crystal & space group & case & functional & remark & result & measured \\
\hline
Zr$_{5}$Sn$_{3}$Si & P6$_{3}$/mcm & (11-22) surface plane & r2SCAN meta-GGA & - & work function 3.99 eV & - \\
K6BaBr8 & Fm-3m & - & r2SCAN+rVV10 & - & formation energy -2.06 eV per atom & - \\
RaCa$_{7}$Zr$_{12}$O$_{32}$ & Cm & - & HSE06 hybrid DFT & - & calculated band gap with spin-orbit coupling 5.31 eV & - \\
HfTa2C3 & Immm & - & r2SCAN+rVV10 & - & formation energy -0.88 eV per atom & - \\
Pb2Bi2Se5 & P-3m1 & orbitals: Bi Pb Se & r2SCAN+rVV10 & - & calculated excess of a free layer's least direct gap over its band gap 0.09 eV; depth of a free layer's highest filled level below the vacuum's 5.97 eV; step in the vacuum level across a free layer 0.00 eV; calculated excess of a free layer's band gap over the crystal's 0.28 eV; net moment of a free layer 0 μB per nm² & - \\
Sr2FeCrAsO3 & P4/nmm & - & r2SCAN meta-GGA & - & net magnetic moment 0.00 μB per atom & - \\
La$_{2}$Pd$_{2}$Pb & P4/mbm & - & r2SCAN meta-GGA & - & net magnetic moment 0.00 μB per atom & - \\
TaAu$_{8}$ & I4/mmm & - & r2SCAN meta-GGA & - & density 18.23 g/cm³; energy above competing phases 78 meV/atom; cohesive energy 3.88 eV/atom; states at Fermi level 0.39 per eV per atom & - \\
Ag$_{16}$In$_{8}$B$_{8}$OS$_{31}$ & P1 & (11-1) surface plane & r2SCAN meta-GGA & - & surface energy 0.35 J/m² & - \\
FeCo$_{3}$B$_{4}$ & Pm & neutral vacant iron site & r2SCAN with the RPA's correction & - & energy of a vacancy of the least electronegative element with the RPA's correction 1.21 eV & - \\
Ba3NiTa2O9 & P-3m1 & - & HSE06 hybrid DFT & - & calculated band gap 4.93 eV & - \\
hcp Y & - & (0001) surface plane & RPBE & - & adsorption energy of H by RPBE -0.95 eV; adsorption energy of S by RPBE -3.40 eV; adsorption energy of H less that of S by RPBE 2.44 eV & - \\
rhombohedral Bi$_{2}$Te$_{3}$ & R-3m & - & r2SCAN+D4 & - & volume 35.4 Å³ per atom & volume 33.95 Å³/atom (diffraction) \\
BaAs$_{2}$ & Pc & - & HSE06 hybrid DFT & - & calculated least direct gap 0.93 eV & - \\
CaIr & R-3m & - & r2SCAN+rVV10 & - & net magnetic moment 0.45 μB per atom & - \\
PbGeO$_{4}$ & I4$_{1}$/a & - & r2SCAN+rVV10 & - & bulk modulus 165 GPa & - \\
W$_{2}$Al & P4$_{2}$/mnm & (111) surface plane & r2SCAN meta-GGA & - & surface energy 2.94 J/m² & - \\
stannite-type Cu$_{2}$CdSnTe$_{4}$ & - & (001) surface plane & r2SCAN+rVV10 & may be polar & surface energy 0.90 J/m² & - \\
Ni2FeO4 & Fd-3m & (100) surface & learned potential, on a structure that it relaxed and DFT didn't & - & adsorption energy of COOH by a learned potential, on a structure that it relaxed and DFT didn't -2.07 eV; adsorption energy of HCOO by a learned potential, on a structure that it relaxed and DFT didn't -0.87 eV; adsorption energy of COOH less that of HCOO by a learned potential, on a structure that it relaxed and DFT didn't -1.2 eV & - \\
Au2Ga & Cmc21 & - & r2SCAN meta-GGA & - & formation energy -0.14 eV per atom & - \\
ScRhGe & P-62m & - & r2SCAN meta-GGA & - & formation energy -1.06 eV per atom & - \\
ZnBe$_{3}$Te$_{4}$ & P-43m & put: donor, on: cation, density: saturated, kelvin: 300, level: hse06-edges, depth: 0.5 & py-sc-fermi, on r2SCAN's energies with HSE06's band edges & with a chosen level of 0.5 eV & log10 of the free electrons per cm³ at 300 K 6.0; log10 of the dissolved donor atoms per cm³ 18.5; Fermi level at 300 K, below the conduction-band bottom 0.75 eV & - \\
Cu2MgSiTe3S & Cm & (010) surface & r2SCAN meta-GGA & - & surface energy 0.49 J/m² & - \\
MgScAlO$_{4}$ & R3m & (10-14) surface plane & r2SCAN+rVV10 & may be polar & surface energy 1.85 J/m² & - \\
Hf$_{2}$Ti$_{3}$Ga$_{4}$ & P2$_{1}$/c & - & r2SCAN meta-GGA & - & density 8.32 g/cm³; energy above competing phases -10 meV/atom; cohesive energy 4.80 eV/atom; states at Fermi level 0.56 per eV per atom & - \\
Ta$_{3}$Al & Cmcm & - & r2SCAN+rVV10 & - & bulk modulus 192 GPa & - \\
CsI$_{4}$ & P2$_{1}$/c & (102) surface plane & r2SCAN+rVV10 & - & ionization potential 5.84 eV & - \\
Hf$_{3}$Ni$_{5}$ & Cmcm & - & r2SCAN meta-GGA & with spin-orbit coupling & energy above competing phases 41 meV/atom & - \\
AlSb & - & - & HSEsol & - & calculated band gap 1.68 eV & band gap 1.63 eV (300 K) \\
α-Gd & - & - & r2SCAN+rVV10 & - & density 7.87 g/cm³; energy above competing phases 0 meV/atom; cohesive energy 4.29 eV/atom; states at Fermi level 0.55 per eV per atom & density 7.9 g/cm³ (hexagonal, single crystal, 298 K), cohesive energy 4.12 eV per atom (heat of atomization) \\
CoAl$_{3}$O$_{6}$ & R3 & - & r2SCAN+U & - & shear modulus 165 GPa; Young's modulus 408 GPa & - \\
Mg15Cd9Te8Se16 & P1 & no spin & HSEsol & - & density 4.42 g/cm³ & - \\